First-principles data

According to r²SCAN, orthorhombic NaSe₃ (Imm2) has a density of states within about 0.2 eV of the Fermi level of 0.306 states/eV per atom and a mean Fermi velocity of 4.616 10⁵ m/s.
According to PET-OMat-S (machine-learned potential), monoclinic Hf₃NbPdIn (Pm) has a highest zone-centre vibration of the computed cell of 194.9 cm⁻¹.
At the HSE06 level, TaMoN2 (Cmc21) shows a calculated band gap of 0.00 eV.
At the r2SCAN+D3(BJ) level, monoclinic ordered Cd₀.₅Zn₀.₅S₀.₅Se₀.₅ (Pm) shows a mean electronic relative permittivity of 5.914 and a long-wavelength refractive index (mean over directions) of 2.432.
At the HSE06 level, triclinic In₂Ga₄NP₄As (P1) (-1% biaxial strain in the (100) plane) shows a longest distance from As to its first shell of neighbours of 2.631 Å and a strain normal to the (100) plane of 0.771 %.
According to r2SCAN+D3(BJ), orthorhombic ordered Ta₃Te₁.₅S₀.₅ (Amm2) (-1% uniaxial strain along [010]) (remark: without LO-TO splitting) has a highest zone-center phonon frequency of 304 cm⁻¹.
According to PBEsol, tetragonal TiIr₂Zn (P4/mmm) has a bulk modulus of 250 GPa.
At the PBEsol level, Cd3ZnO4 (P-43m) (+1% biaxial strain in the (110) plane) shows an energy relative to the unstrained cell of 1.174 meV/atom and a mean in-plane stress, positive in tension of 1.294 GPa.
According to HSE06, MgGeN2 (R3m) (+3% biaxial strain in the (10-10) plane) has a calculated smallest direct gap of 1.156 eV. Experimentally, MgGeN2 (Pna21) has a band gap of 4.28 eV (film, optical transmittance).
At the optB86b-vdW level, tetragonal BaCu₂O₂ (I4₁/amd) (remark: doubtful: it includes the strain energy of another functional's geometry) shows a formation energy of -1.52 eV per atom.
According to PBEsol, monoclinic SrO₂ (C2/c) (-0.75% biaxial strain in the (001) plane) has an energy relative to the unstrained cell of 0.868 meV/atom and a mean in-plane stress, positive in tension of -1.029 GPa.
At the BEEF-vdW level, tetragonal HfZr₂Au (P4/mmm) shows a density of states within about 0.2 eV of the Fermi level of 0.830 states/eV per atom and a mean Fermi velocity of 2.584 10⁵ m/s.
At the r2SCAN+D3(BJ) level, trigonal ordered ZrSe₁.₅Te₀.₅ (P3m1) shows a lowest optical phonon at the zone centre (negative if imaginary) of 24.12 cm⁻¹.
At the r2SCAN+D3(BJ) level, triclinic Al₂SeSBr₂ (P1̄) (remark: doubtful) shows a mean electron effective mass of 0.47 electron masses.
According to PBEsol, ZnAl2O4 spinel (Fd-3m) (-1.5% uniaxial strain along [111]) (remark: without LO-TO splitting) has a highest zone-center phonon frequency of 759 cm⁻¹. Experiment gives unstrained ZnAl2O4 (Fd-3m) a highest zone-centre phonon of 758 cm⁻¹ (single crystal, Raman).
According to MACE-MPA-0 (machine-learned potential), cubic Ba₂MnTeO₆ (Fm3̄m) (+1.5% biaxial strain in the (001) plane) (remark: not the ground state) has a volume of 14.8 Å³ per atom. In experiments on unstrained Ba2MnTeO6 (Fm-3m), the volume is 13.82 Å³/atom (2 K, diffraction).
At the PBEsol level, Ba2SrGa2 (P-3m1) (remark: without LO-TO splitting) shows a highest zone-center phonon frequency of 127 cm⁻¹.
According to HSE06, monoclinic Sr₂CaPd₃Si₆ (C2/m) has a density of states within about 0.4 eV of the Fermi level of 0.225 states/eV per atom.
At the HSE06 level, tetragonal ordered Mg₀.₅Zn₀.₅S (I4̄2d) (+3% uniaxial strain along [110], other dimensions held) (remark: without LO-TO splitting) shows a highest zone-center phonon frequency of 334 cm⁻¹.
At the PBEsol level, tetragonal AgHg₂GaSe₄ (I4̄2m) shows a volume of 26.5 Å³ per atom.
At the r²SCAN level, tetragonal MgIn₂S₄ (I4̄) shows a static dielectric constant of 7.9.
According to WC, TiAl3-type VPd₃ has a density of states within about 0.2 eV of the Fermi level of 0.845 states/eV per atom, a mean Fermi velocity of 2.880 10⁵ m/s, a spin polarisation near the Fermi level of 30.28 % and a largest spin moment on one atom of 0.508 μB.
According to WC, tetragonal Mn₃Ga (+1% uniaxial strain along [001]) has a density of states within about 0.2 eV of the Fermi level of 0.756 states/eV per atom, a mean Fermi velocity of 2.910 10⁵ m/s, a spin polarisation near the Fermi level of -56.59 % and a largest spin moment on one atom of 3.008 μB. As measured, unstrained Mn3Ga (I4/mmm) has an ordered moment of 2 μB (powder, for Mn, neutron diffraction).
At the r²SCAN level, orthorhombic Pd₅Tl (Cmmm) shows a volume of 16.0 Å³ per atom.
According to PBEsol, BeZn4Se5 (I-4m2) has a formation energy of -0.68 eV per atom.
According to MS-B86bl, tetragonal La₅Ag (P4/mmm) (+2% biaxial strain in the (110) plane) has a density of states within about 0.2 eV of the Fermi level of 1.538 states/eV per atom, an energy relative to the unstrained cell of 2.558 meV/atom and a mean in-plane stress, positive in tension of 0.667 GPa.
At the HSE06 level, trigonal ordered Cd₀.₂₅Hg₀.₂₅Zn₀.₅Se (P3m1) (at 2 GPa) shows a lattice constant a of 4.127 Å, a lattice constant c of 13.70 Å, a density of 6.242 g/cm³, a mean distance to the nearest neighbour of 2.512 Å, a shortest distance from Cd to its first shell of neighbours of 2.592 Å and a longest distance from Cd to its first shell of neighbours of 2.612 Å.
At the r²SCAN level, tetragonal ordered Sc₀.₅In₀.₂₅Al₀.₂₅N (P4mm) (remark: doubtful) shows a hole mass (harmonic mean over directions) of 0.615 m_e.
At the r²SCAN level, rhombohedral Ti₂W₃ (R3̄m) shows a lattice constant a of 4.485 Å, a lattice constant c of 13.72 Å, a density of 13.49 g/cm³, a mean distance to the nearest neighbour of 2.702 Å, a shortest distance from W to its first shell of neighbours of 2.656 Å and a longest distance from W to its first shell of neighbours of 2.790 Å.
According to vdW-DF-cx, monoclinic Sr₂CuSn₃ (Cm) (remark: doubtful: it includes the strain energy of another functional's geometry) has a formation energy of -0.51 eV per atom.
According to r²SCAN, orthorhombic SrTiSi₂O₇ (Cmcm) has a calculated smallest direct gap of 4.316 eV.
According to M06-SX, rhombohedral MgTl₂Se₄ (R3̄m) (on the lattice of MgIn2Se4) has a calculated band gap of 1.03 eV.